{"compound": "Ni", "space_group": "Im-3m, no. 229", "method": "WC", "calculated band gap [eV]": 0.00, "experimental value": "Ni (Fm-3m): band gap 0 eV (a metal, no gap)"}
{"compound": "LiAsSe2", "space_group": "Cc, no. 9", "method": "PET-OMAD-S+D3(BJ) (machine-learned potential)", "volume [Å³/atom]": 19.2, "experimental value": "volume 21.74 Å³/atom (100 K, diffraction)"}
{"compound": "HfTi3O8", "space_group": "Cmmm, no. 65", "system": "(100) biaxial strain, ε = -3%", "method": "optB88-vdW", "hole mass (harmonic mean over directions) [m_e]": 2.852}
{"compound": "GeZr2O6", "space_group": "C2", "system": "+0.5% uniaxial strain along [001]", "method": "mBJ", "electron effective mass [m_e]": 1.87}
{"compound": "orthorhombic La2Ti2O7", "space_group": "Cmc21, no. 36", "system": "(001) biaxial strain, ε = -0.75%", "method": "rev-vdW-DF2", "calculated band gap [eV]": 2.93, "experimental value": "unstrained La2Ti2O7 (monoclinic perovskite, P21): band gap 3.8 eV"}
{"compound": "IrPdGeSi", "space_group": "Pm, no. 6", "system": "(100) biaxial strain, ε = +2.4%", "method": "LDA", "lattice constant a [Å]": 5.386, "lattice constant b [Å]": 3.609, "lattice constant c [Å]": 6.229, "density [g/cm³]": 10.95, "mean distance to the nearest neighbour [Å]": 2.430, "shortest distance from Pd to its first shell of neighbours [Å]": 2.425}
{"compound": "CoCu4", "space_group": "P-1, no. 2", "method": "revPBE", "remark": "doubtful: it includes the strain energy of another functional's geometry", "formation energy [eV/atom]": 0.18}
{"compound": "ScYO3", "space_group": "Cm, no. 8", "method": "optB88-vdW", "calculated smallest direct gap [eV]": 3.879}
{"compound": "HfMoN2F2", "space_group": "P-4m2, no. 115", "method": "TPSS", "formation energy [eV/atom]": -1.53}
{"compound": "VBrCl", "space_group": "Cm", "method": "MACE-MPA-0+D3(BJ) (machine-learned potential)", "remark": "doubtful", "formation energy [eV/atom]": -1.15}
{"compound": "Zn3STe2", "space_group": "P3m1, no. 156", "method": "PBEsol", "volume [Å³/atom]": 24.8}
{"compound": "Mg5Cd3S8", "space_group": "P222, no. 16", "system": "uniaxial strain ε = -0.5% along [100]", "method": "PBEsol", "volume [Å³/atom]": 23.3}